{"compound": "rhombohedral TiBaO₃", "method": "PBE", "remark": "without LO-TO splitting", "maximum zone-center phonon frequency (no LO-TO splitting) [cm^-1]": 540, "observed": "highest zone-centre phonon 522 cm⁻¹ (single crystal, Raman scattering)"}
{"compound": "AlZr₂Ti", "space_group": "Fm3̄m", "method": "PBE", "remark": "not the ground state", "net magnetic moment μ [μB/atom]": 0.48}
{"compound": "TaNbS5", "space_group": "Amm2", "system": "at 6 GPa", "method": "r2SCAN", "theoretical energy band gap [eV]": 0.00}
{"compound": "Sr3Au2", "space_group": "R-3", "system": "+1.12% shear strain between [0001] and [11-20]", "method": "PBE", "N(E) within ~0.4 eV of EF [states/eV per atom]": 0.660, "total energy per atom referenced to zero strain [meV per atom]": 0.139, "shear stress component [GPa]": 0.120}
{"compound": "Al₂In₂PSb₃", "space_group": "Pmm2", "method": "PBEsol", "remark": "without LO-TO splitting", "maximum zone-center phonon frequency (no LO-TO splitting) [cm^-1]": 384}
{"compound": "NbTaAl₂O₈", "space_group": "Cm", "system": "-1.5% uniaxial strain along [010]", "method": "PBEsol", "volume per atom [Å3/atom]": 11.7}
{"compound": "InBN₂", "space_group": "P3m1", "method": "LDA", "remark": "without LO-TO splitting", "maximum zone-center phonon frequency (no LO-TO splitting) [cm^-1]": 1152}
{"compound": "orthorhombic FeS₂", "system": "+1.6% uniaxial strain along [001]", "method": "LDA", "total energy per atom referenced to zero strain [meV per atom]": 2.917, "axial stress under uniaxial loading (tensile positive) [GPa]": 4.703}
{"compound": "H2CdO2", "space_group": "P-3m1", "method": "r²SCAN+D3(BJ)", "unit-cell parameter a [Å]": 3.512, "lattice parameter c [Å]": 4.565, "calculated density [g/cm³]": 4.987, "mean nearest-neighbour (NN) spacing [Å]": 1.236, "minimum first-shell distance around H [Å]": 0.968, "longest H–X distance (X = first-shell neighbor) [Å]": 0.968, "observed": "a = 3.48, c = 4.67 Å (CdI2 type), density 4.79 g/cm³ (hexagonal)"}
{"compound": "Ga₂InScO₆", "space_group": "R3", "system": "R3 order with 54% unlike pairs", "method": "MACE-MPA-0 (machine-learned potential)", "volume per atom [Å3/atom]": 11.3}
{"compound": "ZnSiO3", "space_group": "C2/m", "system": "-0.75% uniaxial strain along [010]", "method": "PW91", "total energy per atom referenced to zero strain [meV per atom]": 0.417, "axial stress under uniaxial loading (tensile positive) [GPa]": -2.374}
{"compound": "GaB₃N₃P", "space_group": "Pmm2", "method": "GFN1-xTB (tight binding)", "remark": "without LO-TO splitting", "maximum zone-center phonon frequency (no LO-TO splitting) [cm^-1]": 1230}